Calculated properties

* Cu₃In₂AlO₆(100) surface [#12], 7.1 Å thin film: GGA-PBE E_vac − E_CBM 5.43 eV
* Cd2SeTe [Pmn21], (100) surface, 6.7 Å film: PBE0@PBE E_vac − E_CBM 3.35 eV
* Al₂NP(11-20) surface [#156], 3.5 Å thin film: LDA E_vac − E_CBM 3.22 eV
* TiWO₅(100) surface [#31], 3.8 Å thin film: WC E_vac − E_CBM 4.30 eV
* wurtzite CdTe [P63mc], (11-20) surface, 7.0 Å film: PBE+D3(BJ) E_vac − E_CBM 3.64 eV [experiment: CdTe (F-43m): electron affinity = 4.28 eV (p-type)]
* InGaSb2 [P3m1], (11-20) surface, 4.4 Å film: HSE E_vac − E_CBM 3.55 eV
* beta-tin nitride(0001) surface, 6.9 Å thin film: r²SCAN E_vac − E_CBM 5.44 eV
* BiSbTe₃ [#160], 2D sheet, 3 ML: LDA E_vac − E_CBM 4.66 eV
* BeGePAs(11-20) surface [#160], 9.5 Å thin film: LDA E_vac − E_CBM 5.19 eV
* InGaSSe [#160], 2D sheet, layer number N = 1: rev-vdW-DF2 (remark: doubtful) E_vac − E_CBM 4.79 eV
* HfSiC₂(11-20) surface [#160], 6.6 Å thin film: GGA-PBEsol E_vac − E_CBM 3.05 eV
* LaSO [Cmce], (110) surface, 5.4 Å film: r²SCAN E_vac − E_CBM 1.66 eV
* SiSSe [#156], 2D sheet, 4 ML: PBE+D3(BJ) (remark: doubtful) E_vac − E_CBM 4.91 eV
* Ga2PSb, (11-20) film, about 8 Å thick ({110} on the underlying cubic axes), with Bi for the outermost Sb: GGA-PBE E_vac − E_CBM 3.74 eV
* zincblende zinc selenide(110) surface [#216], 10.0 Å thin film: PBEsol+D3(BJ) E_vac − E_CBM 3.82 eV [experiment: electron affinity = 4.12 eV ((110) face, photoemission ionisation energy minus band gap)]
* PbFCl-type zirconium oxysulfide(101) surface, 9.3 Å thin film: r²SCAN E_vac − E_CBM 3.94 eV